DFT results

## (100) orthorhombic Cd3Mg2Te5 surface (Imm2, no. 44), thickness t = 6.9 Å
hybrid DFT (HSE06) results
calculated Eg (direct): 2.664 eV
measured: Cd0.6Mg0.4Te (alloy, F-43m): band gap = 2.35 eV (film, 5 K)

## CdGaAsS (R3m), (11-20) surface, 12.1 Å film
DFT-PBEsol results
calculated Eg (direct): 1.283 eV

## (110) orthorhombic AgInSe3Sn surface (Cmcm, no. 63), thickness t = 11.3 Å
r2SCAN+rVV10 results
calculated Eg (direct): 0.968 eV

## half-Heusler GePdZr
HISS results
calculated Eg (direct): 1.906 eV

## (100) orthorhombic Al2AsP surface (Pca21, no. 29), thickness t = 3.4 Å
hybrid DFT (HSE06) results
calculated Eg (direct): 2.924 eV

## (010) monoclinic Cd2Hg2S5Zn surface (Cm, no. 8), thickness t = 6.1 Å
DFT (r2SCAN) results
calculated Eg (direct): 1.758 eV

## (100) tetragonal FrH2Na surface (P4/nmm, no. 129), thickness t = 13.5 Å
HISS results
calculated Eg (direct): 3.688 eV

## (010) monoclinic Ca2HfO6Pb surface (P21/c, no. 14), thickness t = 8.7 Å
hybrid DFT (HSE06) results
calculated Eg (direct): 3.224 eV

## (11-20) rhombohedral AuH2Li surface (R-3m, no. 166), thickness t = 14.1 Å
HSE12 results
remark: doubtful: the k-points may have missed a band edge, or a crossing of bands
calculated Eg (direct): 1.996 eV

## (100) tetragonal Bi2CaF8 surface (I4/mmm, no. 139), thickness t = 8.4 Å
DFT-PBEsol results
calculated Eg (direct): 4.287 eV

## (11-20) rhombohedral CdMgTe2 surface (R3m, no. 160), thickness t = 9.2 Å
DFT (LDA) results
calculated Eg (direct): 1.911 eV

## monoclinic Fr2Te3Zn2 (C2/m, no. 12)
hybrid DFT (HSE06) results
calculated Eg (direct): 1.371 eV

## (001) tetragonal CaGeMg surface (P4/nmm, no. 129), thickness t = 14.6 Å
hybrid DFT (HSE06) results
calculated Eg (direct): 0.575 eV

## ilmenite-type ZnSnO3 (R-3), (10-11) surface, 4.4 Å film
HISS results
calculated Eg (direct): 4.127 eV
measured: bulk ZnSnO3 (R-3): optical gap = 3.7 eV (at an unstated temperature, by optical absorption)

## Th2S2SeH2 (R-3m), sheet, 2 layers
r2SCAN+D3(BJ) results
calculated Eg (direct): 3.208 eV

## tetragonal As4GeSnZn2 (I-4, no. 82)
r2SCAN+D3(BJ) results
calculated Eg (direct): 0.570 eV